First-principles data

[PET-OMat-S (machine-learned potential)] Rh4NiIrAl6 (space group I4/mmm): volume = 13 Å³/atom
[DFT-r2SCAN] MnWO4 (space group P-1) (remark: not the ground state): volume = 11 Å³/atom; vs measured: MnWO4 (P2/c): volume 11.50 Å³/atom (diffraction)
[DFT (LDA)] Ti2AlN MAX phase: volume = 13 Å³/atom
[DFT-r2SCAN] ordered In0.4Al0.6As (space group I-4m2): volume = 25 Å³/atom
[HISS] TiAuGa2 (space group P4/mmm): volume = 16 Å³/atom
[DFT-PBEsol] η-AuSn4 (space group Ccce), -1.6% uniaxial strain along [001]: volume = 25 Å³/atom; vs measured: unstrained AuSn4 (Aea2): volume 24.84 Å³/atom (diffraction)
[DFT-HSE06] Sn6Si5Ge (space group Cm): volume = 27 Å³/atom
[DFT-PBEsol] ScPd5As (space group P4/mmm): volume = 16 Å³/atom
[MACE-MPA-0 (machine-learned potential)] PbSn4SeTe4 (space group I4mm): volume = 32 Å³/atom
[DFT-PBEsol] GaPO4 (space group I-4), +0.5% uniaxial strain parallel to [110]: volume = 15 Å³/atom; vs measured: unstrained GaPO4 (P3121): volume 12.74 Å³/atom (293 K, diffraction)
[HSEsol] Ti2NbPd (space group Cmmm): volume = 16 Å³/atom
[r2SCAN+rVV10] β-Si3N4 (space group P6_3/m), pressurized to 3 GPa: volume = 10 Å³/atom; vs measured: Si3N4 (P63/m) at ambient pressure: volume 10.40 Å³/atom (295 K, diffraction)
[WC] YPdAs (space group P63mc): volume = 19 Å³/atom
[DFT-PBEsol] RuB2-type OsB2, pressurized to 6 GPa: volume = 9 Å³/atom; vs measured: OsB2 (Pmmn) at ambient pressure: volume 9.14 Å³/atom (diffraction)
[DFT-PBEsol] Y2Sc6N (space group Fm-3m): volume = 23 Å³/atom
[DFT-r2SCAN] YScAu (space group I4mm): volume = 24 Å³/atom